First-principles data

Crystal & Symmetry & Case & lab value & Theory & Remark & Result \\
\hline
GaB3N2P2 & Pmm2 & - & - & rVV10 & - & ΔEf -0.09 eV atom⁻¹ \\
TiNbV2N4 & P3m1 & -1.5% biaxial strain in the (0001) plane & - & GGA-PBEsol & - & average DOS within approximately ±0.2 eV of the Fermi level 0.457 states/eV per atom; elastic strain energy 9.600 meV/atom; average in-plane stress (tensile positive) -9.682 GPa \\
SnGe3Te4 & Cm & - & - & GGA-PBEsol & doubtful: the gap is so narrow that the bands may be inverted & hole effective mass (harmonic mean over directions) 0.060 mₑ \\
rhombohedral Ba2BiTaO6 & - & - & Ba2BiTaO6 (R-3): band gap 3.2 eV (film, 40 nm, optical absorption) & vdW-DF2 & - & computed Eg (direct) 2.714 eV \\